Ba2ScAsO6 (space group Fm-3m) by PBEsol => atomic volume 12.6 Å3/atom
Ta-Nb-Mo compound TaNbMo (space group Imma) by r2SCAN => atomic volume 17.8 Å3/atom
Cu2ZnGeTe2Se2 (space group P1) by HSE06 => atomic volume 24.7 Å3/atom
V-Ni compound V3Ni2 (space group I4/mmm) by vdW-DF3-opt1 => atomic volume 11.8 Å3/atom
Bi2O2S (space group Pnnm) by PET-OMAD-S (machine-learned potential) => atomic volume 17.4 Å3/atom
InP (indium(III) phosphide) (space group P4_2/mnm) by LDA => atomic volume 25.9 Å3/atom; vs observed: InP (F-43m): volume 25.03 Å³/atom (diffraction)
yttrium molybdenum nitride YMoN3 (space group Ama2), -0.75% biaxial strain in the (010) plane by PET-OMat-S (machine-learned potential) => atomic volume 14.7 Å3/atom
Hg3Zn2SeTe4 (space group R3m) by r2SCAN => atomic volume 31.4 Å3/atom
Ba4Se3SI4 (space group C2) by PBEsol => atomic volume 36.9 Å3/atom
yttrium indium phosphide Y2InP (space group R-3m) by SG4 => atomic volume 25.3 Å3/atom
Hg2Mg3ZnS4Se2 (space group Pm) by HSE06 => atomic volume 24.4 Å3/atom
magnesium indium gallium oxide MgIn3Ga2O8 (space group Imm2) by MACE-MPA-0 (machine-learned potential) => atomic volume 12.6 Å3/atom